CaPtPb2O6 [#65] by optB88-vdW => volume 15 Å³/atom
Sc2InAl3N6 [#164], (0001)-plane biaxial strain: +1.6% by SCAN0 => volume 10 Å³/atom
TiSi2C3 [#119], ε_[001] = -0.75%, uniaxial by MACE-MPA-0+D3(BJ) (machine-learned potential) => volume 11 Å³/atom
In4NSbAs2 [#25] by SevenNet-l3i5 (machine-learned potential) => volume 27 Å³/atom
lithium carbodiimide [#166] by PBEsol => volume 11 Å³/atom; vs measured: Li2CN2 (I4/mmm): volume = 11.78 Å³/atom (diffraction)
BeCdSSe [Pmc21] by r2SCAN => volume 21 Å³/atom
Ga2SiSe [#122] by r2SCAN => volume 23 Å³/atom
Ti2N2O [#36] by PET-OMAD-S (machine-learned potential) => volume 16 Å³/atom
SrOBr [#12] by LDA => volume 23 Å³/atom
B6P5N [#189] by rVV10 => volume 16 Å³/atom
Ru4Al3Ga [#229] by LDA => volume 13 Å³/atom
InAlP2 [#122] by r2SCAN => volume 23 Å³/atom
Cs4PdPtH4 [#65] by optB88-vdW => volume 27 Å³/atom
1T-tantalum(IV) sulfide [#164], ε_[11-20] = +1.2%, uniaxial by r2SCAN+D3(BJ) => volume 19 Å³/atom; vs measured: unstrained TaS2 (Fmm2): volume = 35.06 Å³/atom (diffraction)
MnP-type nickel monosilicide, (001)-plane biaxial strain: +4.5% by LAK => volume 13 Å³/atom; vs measured: unstrained NiSi (Pnma): volume = 12.15 Å³/atom (diffraction)
V2MnRu2Ir [#139] by HSE06 (remark: not the ground state) => volume 14 Å³/atom
A15 Nb3Os [#223] by LDA => volume 16 Å³/atom; vs measured: volume = 16.93 Å³/atom (diffraction)
LiRhS2 [#164] by PBEsol => volume 15 Å³/atom
As3AlN3P [#156] by r2SCAN => volume 18 Å³/atom
NiZnGe [#47] by PBEsol => volume 15 Å³/atom
AlPSe4 [I-4] by PBEsol => volume 25 Å³/atom
SrMg3SnN4 [Cm] by rMS-RPBEl => volume 15 Å³/atom
GeSi7 [I-42m], +2% biaxial strain in the (001) plane by GFN1-xTB (tight binding) => volume 23 Å³/atom
AgBrCl [#11], ε_[010] = -1%, uniaxial by r2SCAN+D3(BJ) => volume 26 Å³/atom
Ta7Pt [#139] by HSE06 => volume 18 Å³/atom
Sc6TaVO2 [Fm-3m] by r2SCAN+rVV10 => volume 17 Å³/atom
Pb2Sn2S3Se [Cm] by HSE06 => volume 26 Å³/atom
Sc2HfN3 [I4/mmm] by PBEsol => volume 11 Å³/atom
SrCaF2 [R-3m] by vdW-DF3-opt2 => volume 23 Å³/atom
scheelite-type scandium vanadate, (001)-plane biaxial strain: +1.5% by PBEsol+U => volume 11 Å³/atom; vs measured: unstrained ScVO4 (I41/amd): volume = 11.79 Å³/atom (296 K, diffraction)
MgSc2ZrN4 [#121] by PBEsol => volume 14 Å³/atom
WAl [Cmcm] by PBEsol => volume 15 Å³/atom